ordered WS$_{1.5}$Se$_{0.5}$, neutral Se-on-S antisite defect (Se$_\text{S}$) (site 3 of 3) in a sheet, 36 atoms per supercell
functional: HSE06@PBE
remark: doubtful
E$_{vac}$ − E$_{VBM}$: 5.55 eV

trigonal PdNa$_{2}$C$_{2}$ (P$\bar{3}$m1, #164), Rh on the Pd site (Rh$_\text{Pd}$), 1 of 6 replaced
functional: HSE
remark: doubtful
theoretical largest spacing between adjacent energy levels near the Fermi level: 0.831 eV
experimental value: undoped PdNa2C2 (P-3m1): smallest direct gap 2.09 eV (powder, diffuse reflectance)

LaYNb2O8 (C2), neutral Nb vacancy (site 2 of 2), 24-atom cell
functional: HSE06@PBE
theoretical largest spacing between adjacent energy levels near the Fermi level: 3.153 eV
theoretical ε(lowest unoccupied) − ε(highest occupied): 2.031 eV
total spin magnetic moment of the cell: 1 μ_B
largest atomic spin magnetic moment: 0.267 μ_B

trigonal Co$_{2}$Fe (P$\bar{3}$m1, #164), (0001) slab, 18.5-Å-thick slab
functional: PW91
electronic DOS in a window of about ±0.2 eV centered on the Fermi energy: 1.191 states/eV per atom
near-E$_{F}$ spin polarization: -69.96 %
largest atomic spin magnetic moment: 2.521 μ_B

TaWMo2S8 (Cm), sheet, 1 layer
functional: r²SCAN+D3(BJ)
cleavage energy E$_{cl}$: 0.48 J/m^2

rhombohedral ordered In$_{0.5}$Ga$_{0.5}$N (R3m, #160), Sn on the In site (Sn$_\text{In}$), 1 of 7 replaced
functional: GGA-PBEsol
a-axis lattice constant: 3.358 Å
c: 16.56 Å
⟨d⟩ from the doped site to its 4 NNs: 2.070 Å
lattice volume change on a per-atom basis: 0.567 %

monoclinic Sn$_{3}$HfSe$_{8}$ (P2/m, #10), S on the Se site (S$_\text{Se}$) (site 3 of 4), 1 of 16 replaced
functional: PET-MAD-S 1.6 (machine-learned potential)
remark: doubtful: it includes the strain energy of another functional's geometry
substitutional energy: -0.14 eV

nickeline (NiAs) (P6$_{3}$/mmc, #194), (11$\bar{2}$0) slab, 3.6-Å-thick slab
functional: vdW-DF-C09
electronic DOS in a window of about ±0.4 eV centered on the Fermi energy: 0.547 states/eV per atom